r²SCAN+rVV10 run on potassium tetraselenotungstate (K2WSe4) (space group Pnma) finished: volume = 30.8 A^3/atom
r2SCAN meta-GGA run on Zn3AgMg2 (space group P6_3/mmc) finished: theoretical Eg = 0.00 eV
linear response in PBEsol run on SnBa2Sb2 (space group Immm) finished: dimensionless e-ph coupling constant = 0.75
an independent-particle absorption spectrum (r²SCAN, shifted to HSE06's gap) run on TaCu3Te2Se2 (space group Cmm2), gap: HSE06, wavelength: 589, thickness: 500 finished: theoretical absorption onset relative to the band gap = 0.73 eV, polarization anisotropy of the absorption onset = 0.14 eV, optical absorption coefficient α at 589 nm = 0.00 per μm, theoretical maximum solar cell efficiency for a film 500 nm thick = 7.8 %
r2SCAN meta-GGA run on TbRb3F6 (space group P2_1/c) finished: E_form = -3.56 eV atom⁻¹
r²SCAN+rVV10 run on Bi2TlKS4 (space group Imma) finished: m*_DOS,e = 0.22 m_0, smallest principal value of the conduction-band effective mass tensor = 0.14 m_0, maximum directional electron effective mass = 0.56 m_0, vertical energy gap from the conduction band edge to the next band up = 0.13 eV, hole DOS mass = 0.17 m_0, hole effective mass in the lightest direction = 0.15 m_0
r²SCAN+rVV10 run on WTe2Br (space group Pmmn) finished: volume = 26.2 A^3/atom
r2SCAN meta-GGA run on AlZnPS (space group R3m) finished: volume = 20.1 A^3/atom
r2SCAN meta-GGA run on Ba2Sb (space group I4/mmm) finished: E_form = -1.09 eV atom⁻¹
r2SCAN meta-GGA run on LiNaAs2Se4 (space group Pc) finished: electronic part of the relative permittivity at the r²SCAN level = 8.09
r²SCAN+rVV10 run on WNb2O7F (space group Cmmm) finished: maximum plasma energy ħω_p = 5.45 eV, ratio of the largest to the intermediate principal plasma frequency = 3.0
HSE06 with spin-orbit coupling run on GaAg2BSe4 (space group I-4) finished: difference between the direct and fundamental band gaps (HSE06+SOC) = 0.01 eV, spin–orbit lowering of the HSE06 gap Eg = 0.07 eV
r²SCAN+rVV10 run on thorium monoselenide (ThSe) (space group P4/nmm) finished: crystallographic density Dx = 9.92 g/cm^3, cohesive energy Ec = 6.28 eV atom⁻¹, electronic density of states at the Fermi level N(EF) = 0.625 per eV per atom [experiment: ThSe (NaCl type, Fm-3m): density 10.16 g/cm³ (X-ray density, X-ray diffraction)]
at 532 nm, r²SCAN carried to HSE06's gap by Miller's rule run on cristobalite-type phosphoryl nitride (space group I2_12_12_1) finished: maximum SHG coefficient d for all-parallel polarizations at 532 nm = 2.85 pm/V, powder d_eff (λ = 532 nm) = 2.09 pm/V, phase-matched second-harmonic figure of merit d_eff²/n³ at a fundamental wavelength of 532 nm = 0.71 pm²/V², highest phase-matchable effective SHG coefficient at 532 nm = 1.92 pm/V
HSE06 hybrid DFT run on Hg3W7As2S12 (space group P-6) finished: E_form = -0.66 eV atom⁻¹
r2SCAN meta-GGA run on CuLuSe2 (space group P2/m) finished: E_form = -1.35 eV atom⁻¹
r2SCAN meta-GGA run on Pd3Ag5Cd8 (space group P4/mmm) finished: magnetic moment per atom = 0.00 μB/atom
time-dependent LDA run on BaHCl (space group P4/nmm) finished: main EELS peak energy (TDDFT) = 24.5 eV
r2SCAN meta-GGA run on Na2Au (space group I4/mcm) finished: electrical resistivity at 300 K = 4.7 micro-ohm cm
r2SCAN meta-GGA run on LiIrPtIn4 (space group P4/mmm) finished: E_form = -0.50 eV atom⁻¹
r²SCAN+rVV10 run on ZrO5C4 (space group P4/m) finished: magnetic moment per atom = 0.00 μB/atom
a calculation of effective masses (r²SCAN on HSE06's structure, without spin-orbit coupling) run on rhombohedral lanthanum gallium oxide finished: mean hole effective mass mh* = 1.51 m_0, m*_DOS,e = 0.51 m_0, smallest principal value of the conduction-band effective mass tensor = 0.39 m_0, maximum directional electron effective mass = 0.60 m_0, vertical energy gap from the conduction band edge to the next band up = 0.56 eV, hole DOS mass = 7.41 m_0
DFT (PBEsol) run on Al2Ga2Li (space group I4/mmm) finished: phonon contribution to the resistivity at T = 300 K along the best-conducting axis = 8.61 micro-ohm cm, ρ_max/ρ_min over crystal directions = 3.78, ρph(77 K) from Ziman's resistivity formula = 1.83 micro-ohm cm, relative temperature coefficient of the electron-phonon resistivity, d(ln ρ)/dT, at 300 K = 0.37 % per K, Drude relaxation time at 300 K = 14.0 fs, DFT-PBEsol intraband plasma frequency = 5.54 eV
r2SCAN meta-GGA run on KMnSe2 (space group I-4m2) finished: volume = 26.7 A^3/atom
PBEsol, at 300 K with vibrations run on CsCl-type ZnHo finished: atomic volume at 300 K with phonon contributions (PBEsol) = 21.45 A^3/atom [experiment: volume 22.33 Å³/atom (diffraction)]
a learned potential, quasi-harmonic to first order, on a structure that the potential relaxed and DFT didn't run on In2CdHgCu2 (space group Pmma) finished: αL (directional avg., 300 K, ML potential) = 19.8 ppm/°C, thermodynamic Grüneisen parameter at 300 K computed with a machine-learned interatomic potential = 2.07, (∂P/∂T)_V at 300 K from a machine-learned interatomic potential = 4.16 MPa/K, lattice thermal expansion coefficient (1/a)(da/dT) at 300 K with an ML potential = 20.1 ppm/°C, coefficient of thermal expansion in the b direction at 300 K calculated with a machine learning interatomic potential = 19.8 ppm/°C, thermal expansion coefficient along the c axis at 300 K from a machine-learned potential = 19.6 ppm/°C
r2SCAN meta-GGA run on AlGaCu2Se2S2 (space group C2) finished: volume = 20.0 A^3/atom
DFT (PBE) run on PbMgLa (space group P-62m) finished: volume = 29.8 A^3/atom
r2SCAN meta-GGA run on Al2Pt5Y (space group I4/mmm) finished: magnetic moment per atom = 0.00 μB/atom
r2SCAN meta-GGA run on Ru2AlSb (space group Fm-3m) finished: magnetic moment per atom = 0.00 μB/atom
HSE06 hybrid DFT run on AgRbCl2 (space group Cmcm) finished: volume = 31.0 A^3/atom
r²SCAN, of the electrons alone, at long wavelengths run on Au2Ca2Sr3O8 (space group Fmmm) finished: refractive index n = 2.080, birefringence δ = 0.156